Computed values

Calculations on the (10-10) surface of CdZn2S2Se in P63mc (10.3 Å film) with PBEsol yield a surface formation energy of 0.4 J/m^2. With HSE06+D3(BJ), we obtain for a Ga substitutional on Sn (site 2 of 3) in VSn3S6Se2 in P2/m, no. 10 (1 in 6) (remark: doubtful: it includes the strain energy of another functional's geometry) a substitution energy E_sub of 0.5 eV. Calculations on Ti4Mo3Al9 in P4/mmm with MS-PBEl yield a mean density of states in a window of roughly ±0.4 eV centred on E_F of 0.615 states/eV per atom. Calculations on Fr2SnI4 in I4/mmm, no. 139 with r2SCAN yield an electron effective mass m* of 0.17 m₀. Calculations on CoPt2Ni in P4/mmm, no. 123 with PBEsol yield a formation energy per atom of -0.1 eV per atom. With r2SCAN, we obtain for a neutral Ge vacancy (site 3 of 3) in La2Rh3ZnGe4 in P-4m2, no. 115 (30-atom cell) a mean density of states in a window of roughly ±0.4 eV centred on E_F of 0.572 states/eV per atom. With TASK, we obtain for Al6P3AsSb2 in P3m1, no. 156 a calculated largest spacing between adjacent energy levels near the Fermi level of 1.070 eV and a calculated electronic gap between occupied and empty levels of 1.070 eV. Calculations on the (101) surface of Rh5Zn in P4/mmm (7.8 Å film) with EV93 yield a vacuum work function of 3.9 eV. With r2SCAN, we obtain for a Cu substitutional on Ag (site 1 of 2) in Pt5Ag3 in C2/m, no. 12 (1 in 9) an a-axis lattice constant of 12.23 Å, a lattice parameter b of 2.771 Å, a c of 9.345 Å, a mean distance between the dopant and its 12 nearest neighbours of 2.787 Å and a volume change per atom of -1.309 %. Experimentally, undoped Zn3V2O8 (Cmce) has a band gap of 2.96 eV (powder, UV-vis absorption edge with integrating sphere). Calculations on a Te substitutional on Zn (site 1 of 2) in alpha-Zn3V2O8 (1 in 6) with DD-RSH-CAM (remark: doubtful) yield a calculated largest spacing between adjacent energy levels near the Fermi level of 2.985 eV. With PBEsol, we obtain for the (001) surface of EuGa in C2/m (15.7 Å film) a vacuum work function of 2.8 eV. Calculations on the (001) surface of VCr2Pt8 in Immm (5.8 Å film) with vdW-DF2 yield a vacuum work function of 5.3 eV. With WC, we obtain for CaAg2S2 in P-3m1, no. 164 a calculated min. direct gap of 0.667 eV. Calculations on a (100)-oriented Sr2Sb2Te surface in I4/mmm, no. 139 (4.3 Å film) with PBEsol yield a surface formation energy of 0.4 J/m^2. In experiments on Si3N4 (P31c), the optical gap is 5.6 eV (powder, diffuse reflectance edge). With HISS, we obtain for alpha-Si3N4 in P31c, no. 159 a calculated largest spacing between adjacent energy levels near the Fermi level of 6.946 eV and a calculated electronic gap between occupied and empty levels of 6.946 eV. With r2SCAN, we obtain for a neutral N vacancy (next to 3 Hf, 1 Sc and 2 Zr) in ScHf2ZrN4 in P2/m, no. 10 (32-atom cell) a mean density of states in a window of roughly ±0.4 eV centred on E_F of 0.272 states/eV per atom.